First-principles data

| Crystal | Space group | Case | observed | Theory | Remark | Highest Γ-point phonon frequency [cm^-1] |
|---|---|---|---|---|---|---|
| MgCu2GeO4 | I-4, no. 82 | - | - | MACE-MPA-0 (machine-learned potential) | without LO-TO splitting | 648 |
| LiAlSe2O8 | C2/m, no. 12 | - | - | r²SCAN+D3(BJ) | without LO-TO splitting | 1003 |
| CsMgAgTe2 | I-4m2, no. 119 | - | - | GGA-PBEsol | without LO-TO splitting | 253 |
| Mg3HgO4 | Imm2 | - | - | r2SCAN meta-GGA | without LO-TO splitting | 611 |
| AgAu2PSe4 | I222, no. 23 | under an applied pressure of 1.5 GPa | - | r2SCAN meta-GGA | without LO-TO splitting | 420 |
| YAu2In | Fm-3m | on the lattice of ZrAu2In | - | GGA-PBEsol | without LO-TO splitting | 178 |
| ordered Cd0.125Zn0.875O | P3m1, no. 156 | - | - | r2SCAN meta-GGA | without LO-TO splitting | 579 |
| Ca2IrZnC | P4/mmm, no. 123 | - | - | vdW-DF-cx | without LO-TO splitting | 815 |
| NbCdGa2 | P4/mmm, no. 123 | at the lattice parameters of HfCdGa2 | - | r2SCAN meta-GGA | without LO-TO splitting | 188 |
| Nb2VRh | P4/mmm, no. 123 | +4.5% (001) biaxial strain, out-of-plane dimension fixed | - | SG4 | without LO-TO splitting | 244 |
| Ga3Al2P3As2 | Imm2 | on the lattice of In3Al2P3As2 | - | MACE-MPA-0 (machine-learned potential) | without LO-TO splitting | 357 |
| Mn2FeZn | F-43m | - | - | r2SCAN meta-GGA | without LO-TO splitting | 231 |
| triclinic Mg2V2O7 | - | under uniaxial strain of +0.8% in the [100] direction | - | GGA-PBEsol | without LO-TO splitting | 1019 |
| In3GaP3As | Cm | - | - | PET-MAD-S 1.6 (machine-learned potential) | without LO-TO splitting | 346 |
| rocksalt CaO | Fm-3m, no. 225 | +2% isotropic strain within the (110) plane | unstrained CaO (Fm-3m): highest zone-centre phonon = 295 cm⁻¹ (infrared dielectric response) | PET-OMat-S+D3(BJ) (machine-learned potential) | without LO-TO splitting | 272 |
| InGa2BP4 | R3m, no. 160 | - | - | GFN1-xTB (tight binding) | without LO-TO splitting | 649 |